Simulation summary

GGA-PBE run on ordered GaP0.75As0.25 (space group Cm), uniaxial ε_[010] = +3%, ε⊥ = 0 finished: ⟨dNN⟩ = 2.404 Å, shortest P–neighbor distance in the first coordination shell = 2.383 Å, maximum distance from P to its first-shell neighbors = 2.441 Å
PBE+U run on Eu3La3Al22 (space group Cm) finished: ΔEf = -0.3 eV/atom
PBE+D3(BJ) run on tetradymite-type Sb2SeTe2, biaxial ε∥ = -0.8%, (0001) plane finished: volume per atom = 29 Å^3/atom [observed: unstrained Sb2SeTe2 (R-3m): volume 30.32 Å³/atom (302 K, diffraction)]
PBE+D3(BJ) run on P (space group Cmce), at 1 GPa (remark: without LO-TO splitting) finished: top zone-centre optical mode = 459 1/cm [observed: P (orthorhombic A17 black phosphorus, Cmce) at ambient pressure: highest zone-centre phonon 467 cm⁻¹ (Raman)]
GGA-PBE run on SrLaCu10 (space group P6/mmm) finished: electronic density of states near the Fermi level (within about 0.4 eV) = 0.495 states/eV per atom
GGA-PBE run on CrVO4-type O4PV, -3.6% uniaxial deformation along [100] (remark: not the ground state) finished: cell parameter a = 5.071 Å, cell length b = 8.011 Å, length of lattice vector c = 6.523 Å, theoretical density = 3.658 g/cm³, ⟨dNN⟩ = 1.612 Å, shortest V–neighbor distance in the first coordination shell = 1.933 Å [observed: O4PV (Cmcm): a = 5.232, b = 7.774, c = 6.285 Å (diffraction, on the paper's own axes)]
GGA-PBEsol run on W4GeSi7 (space group Amm2), at 8 GPa finished: volume per atom = 13 Å^3/atom
PET-MAD-S 1.6+D3(BJ) (machine-learned potential) run on indium(II) sulfide (InS) (space group P-6m2), biaxial ε∥ = +3%, (0001) plane finished: lowest optical phonon frequency at Γ (imaginary shown as negative) = 24.33 1/cm
GFN1-xTB (tight binding) run on ordered In0.5Al0.5P (space group Ima2) finished: volume per atom = 24 Å^3/atom
WC run on NaO2STa (space group P4/mmm), under biaxial strain of +2% in the (110) plane, other dimensions fixed finished: calculated energy gap = 1.3 eV
MACE-MPA-0 (machine-learned potential) run on S4TaW, nanosheet, uniaxial ΔL/L0 = -1.5% along the in-plane direction orthogonal to a shortest lattice vector (remark: without LO-TO splitting) finished: top zone-centre optical mode = 385 1/cm
r²SCAN run on HfNbO8VZr (space group I-4), pressure: 1.5 GPa finished: volumetric strain = -0.765 %
PET-OMat-S (machine-learned potential) run on Co3FeMnNi3 (space group P4mm) finished: lowest optical phonon frequency at Γ (imaginary shown as negative) = 148.4 1/cm
GW (G0W0 from PBE) run on tetragonal perovskite potassium metaniobate finished: calculated smallest direct gap = 3.720 eV
PET-MAD-S 1.6 (machine-learned potential) run on LaSi2Zn3 (space group P6/mmm) (remark: without LO-TO splitting) finished: top zone-centre optical mode = 314 1/cm
r2SCAN+rVV10 run on β-carborundum (remark: doubtful: it includes the strain energy of another functional's geometry) finished: relative total energy (R3m phase taken as zero) = -0.62 meV per atom